DFT results

DFT (r2SCAN) run on Ru₄GeSi₃ (R3), under an applied pressure of 2 GPa finished: cell parameter a = 6.659 Å, c = 8.260 Å, calculated density = 8.812 g cm⁻³, mean nearest-neighbour distance = 2.391 Å, shortest Si–X distance (X in the first shell) = 2.382 Å, longest Si bond length in the first coordination shell = 2.972 Å
DFT (r2SCAN) run on Ga₃AlP₂As₂ (P3m1) finished: cell parameter a = 3.922 Å, c = 12.93 Å, calculated density = 4.318 g cm⁻³, mean nearest-neighbour distance = 2.390 Å
DFT-PBEsol run on delafossite YCuO2 (R-3m), +0.8% biaxial strain in the (0001) plane finished: cell parameter a = 3.540 Å, c = 16.84 Å, calculated density = 5.027 g cm⁻³, mean nearest-neighbour distance = 1.923 Å, shortest Cu–X distance (X in the first shell) = 1.805 Å, longest Cu bond length in the first coordination shell = 1.805 Å; vs expt.: unstrained YCuO2 (3-layer polytype, R-3m): a = 3.53, c = 17.13 Å (powder)
DFT (r2SCAN) run on AuAgF₆ (R-3) finished: cell parameter a = 5.683 Å, c = 14.53 Å, calculated density = 5.135 g cm⁻³; vs expt.: a = 5.284, c = 15.045 Å (299 K, synchrotron powder XRD)
DFT (r2SCAN) run on Y₈Si₅C (I-4), +2.4% (001) biaxial strain finished: cell parameter a = 8.789 Å, c = 8.781 Å, calculated density = 4.229 g cm⁻³, mean nearest-neighbour distance = 2.759 Å, shortest Y–X distance (X in the first shell) = 2.592 Å, longest Y bond length in the first coordination shell = 3.654 Å
DFT (r2SCAN) run on TaVSn (Imma) finished: cell parameter a = 5.101 Å, b = 5.646 Å, c = 7.259 Å, calculated density = 11.14 g cm⁻³, mean nearest-neighbour distance = 2.707 Å, mean separation ⟨d⟩ between tin and its 12 closest neighbors = 2.880 Å
DFT (r2SCAN) run on AlSb (P4₂/mnm), ε_[110] = -1%, uniaxial finished: cell parameter a = 7.506 Å, c = 4.394 Å, calculated density = 3.991 g cm⁻³, mean nearest-neighbour distance = 2.661 Å, shortest Al–X distance (X in the first shell) = 2.659 Å, longest Al bond length in the first coordination shell = 2.694 Å; vs expt.: unstrained AlSb (cubic, F-43m): density 4.26 g/cm³ (298 K)
hybrid DFT (HSE06) run on CdBe₃S₃Se (Pmm2) finished: cell parameter a = 3.612 Å, b = 3.612 Å, c = 10.66 Å, calculated density = 3.757 g cm⁻³, mean nearest-neighbour distance = 2.193 Å, shortest Cd–X distance (X in the first shell) = 2.502 Å
rVV10 run on InGeCrF₆ (P3), ε_[11-20] = +0.75%, uniaxial finished: cell parameter a = 5.699 Å, calculated density = 3.984 g cm⁻³, mean nearest-neighbour distance = 2.011 Å, ⟨ε⊥⟩ = -0.366 %
DFT (r2SCAN) run on CsKCd2As2 (C2/m) finished: cell parameter a = 7.888 Å, b = 4.561 Å, c = 10.83 Å, calculated density = 4.661 g cm⁻³, mean nearest-neighbour distance = 3.008 Å, mean separation ⟨d⟩ between arsenic and its 3 closest neighbors = 2.632 Å
DFT (r2SCAN) run on Y2PdAg (P4/mmm), -1% biaxial strain in the (110) plane finished: cell parameter a = 3.547 Å, c = 7.119 Å, calculated density = 7.269 g cm⁻³, mean nearest-neighbour distance = 3.030 Å, shortest Ag–X distance (X in the first shell) = 3.108 Å, longest Ag bond length in the first coordination shell = 3.560 Å
DFT-PBEsol run on Nb₄Mo (P-1) finished: cell parameter a = 3.220 Å, b = 5.384 Å, c = 5.386 Å, calculated density = 9.129 g cm⁻³, mean nearest-neighbour distance = 2.768 Å, mean separation ⟨d⟩ between molybdenum and its 8 closest neighbors = 2.769 Å
DFT (r2SCAN) run on MgZnS₂ (I-42d) finished: cell parameter a = 5.538 Å, c = 11.01 Å, calculated density = 3.026 g cm⁻³, mean nearest-neighbour distance = 2.369 Å, mean separation ⟨d⟩ between zinc and its 4 closest neighbors = 2.345 Å
DFT (r2SCAN) run on Pb₂Sn₂S₃Se (Cm) finished: cell parameter a = 13.94 Å, b = 4.192 Å, c = 7.466 Å, calculated density = 6.413 g cm⁻³, mean nearest-neighbour distance = 2.800 Å, β angle of the conventional unit cell = 101.0 degrees
DFT (r2SCAN) run on Fr₂WOCl₅ (I4mm), under an applied pressure of 4 GPa finished: cell parameter a = 6.780 Å, c = 10.18 Å, calculated density = 5.841 g cm⁻³, mean nearest-neighbour distance = 2.473 Å, shortest Fr–X distance (X in the first shell) = 3.397 Å, longest Fr bond length in the first coordination shell = 3.501 Å
DFT (r2SCAN) run on In₂AlN₃ (I-4m2), +0.75% (001) biaxial strain finished: cell parameter a = 3.396 Å, c = 14.32 Å, calculated density = 6.004 g cm⁻³, mean nearest-neighbour distance = 2.043 Å, shortest N–X distance (X in the first shell) = 1.939 Å, longest N bond length in the first coordination shell = 2.157 Å
hybrid DFT (HSE06) run on Ca₄N₂ClI (P-6m2), under an applied pressure of 4 GPa finished: cell parameter a = 3.658 Å, c = 13.59 Å, calculated density = 3.698 g cm⁻³, mean nearest-neighbour distance = 2.583 Å, shortest Ca–X distance (X in the first shell) = 2.425 Å, longest Ca bond length in the first coordination shell = 2.427 Å
r2SCAN+D3(BJ) run on C2HgN2S2 (P21/c) finished: cell parameter a = 5.982 Å, b = 4.070 Å, c = 11.01 Å, calculated density = 3.924 g cm⁻³, mean nearest-neighbour distance = 1.481 Å, β angle of the conventional unit cell = 90.65 degrees; vs expt.: C2HgN2S2 (C2/m): density 3.71 g/cm³
DFT (r2SCAN) run on Pd₅Sn (R32) finished: cell parameter a = 4.837 Å, c = 13.89 Å, calculated density = 11.53 g cm⁻³, mean nearest-neighbour distance = 2.789 Å
DFT (r2SCAN) run on SnPb3S3Se (Pmmm) finished: cell parameter a = 4.236 Å, b = 5.986 Å, c = 8.473 Å, calculated density = 7.076 g cm⁻³, mean nearest-neighbour distance = 2.969 Å
DFT (r2SCAN) run on Cu₂GaAlS₄ (I-4) finished: cell parameter a = 5.308 Å, c = 10.49 Å, calculated density = 3.956 g cm⁻³, mean nearest-neighbour distance = 2.278 Å
DFT-PBEsol run on Pb₄Cd₂SnTe₇ (R3m) finished: cell parameter a = 4.455 Å, c = 76.06 Å, calculated density = 7.869 g cm⁻³, mean nearest-neighbour distance = 3.115 Å
DFT (r2SCAN) run on SnGe₂SiO₈ (C2/m) finished: cell parameter a = 8.774 Å, b = 5.838 Å, c = 4.469 Å, calculated density = 6.095 g cm⁻³, mean nearest-neighbour distance = 1.839 Å, β angle of the conventional unit cell = 91.04 degrees
DFT (r2SCAN) run on Nb4AlSnC2 (P-6m2) finished: cell parameter a = 3.176 Å, c = 13.93 Å, calculated density = 7.385 g cm⁻³, mean nearest-neighbour distance = 2.376 Å
DFT (r2SCAN) run on BaPdCuGa (R3m), -1.5% (0001) biaxial strain finished: cell parameter a = 4.323 Å, c = 16.95 Å, calculated density = 6.843 g cm⁻³, mean nearest-neighbour distance = 2.694 Å, shortest Pd–X distance (X in the first shell) = 2.527 Å, longest Pd bond length in the first coordination shell = 2.623 Å
DFT (r2SCAN) run on LaMnFeSi₂ (I-4m2) finished: cell parameter a = 4.114 Å, c = 10.60 Å, calculated density = 5.662 g cm⁻³, mean nearest-neighbour distance = 2.620 Å
r2SCAN+D3(BJ) run on HfZrSe2Te2 (Cm), -1.5% biaxial strain in the (100) plane finished: cell parameter a = 14.67 Å, b = 3.817 Å, c = 6.608 Å, calculated density = 6.868 g cm⁻³, mean nearest-neighbour distance = 2.729 Å, shortest Zr–X distance (X in the first shell) = 2.675 Å
DFT (r2SCAN) run on Ga₂AlN₂P (P3m1), -2% (11-20) biaxial strain finished: cell parameter a = 3.322 Å, c = 8.287 Å, calculated density = 4.650 g cm⁻³, mean nearest-neighbour distance = 1.990 Å, shortest Ga–X distance (X in the first shell) = 1.932 Å, longest Ga bond length in the first coordination shell = 2.019 Å
hybrid DFT (HSE06) run on Pb₄CdSTe₄ (R-3m), +1.6% (0001) biaxial strain finished: cell parameter a = 4.540 Å, c = 53.70 Å, calculated density = 7.712 g cm⁻³, mean nearest-neighbour distance = 3.135 Å, shortest Te–X distance (X in the first shell) = 3.083 Å, longest Te bond length in the first coordination shell = 3.262 Å
r2SCAN+rVV10 run on ZrPt₂S₂Te₄ (P3m1), under an applied pressure of 1 GPa finished: cell parameter a = 3.834 Å, c = 16.65 Å, calculated density = 8.275 g cm⁻³, mean nearest-neighbour distance = 2.663 Å, shortest Te–X distance (X in the first shell) = 2.643 Å, longest Te bond length in the first coordination shell = 2.876 Å
hybrid DFT (HSE06) run on MgCd2Zn2O5 (R3m) finished: cell parameter a = 3.347 Å, c = 41.91 Å, calculated density = 5.635 g cm⁻³, mean nearest-neighbour distance = 2.007 Å, shortest Cd–X distance (X in the first shell) = 2.150 Å, longest Cd bond length in the first coordination shell = 2.192 Å
DFT (r2SCAN) run on β-TeO₃ finished: cell parameter a = 4.936 Å, c = 13.06 Å, calculated density = 6.349 g cm⁻³, mean nearest-neighbour distance = 1.914 Å, mean separation ⟨d⟩ between tellurium and its 6 closest neighbors = 1.914 Å; vs expt.: a = 4.9, c = 13.02 Å (powder X-ray diffraction), density 5.07 g/cm³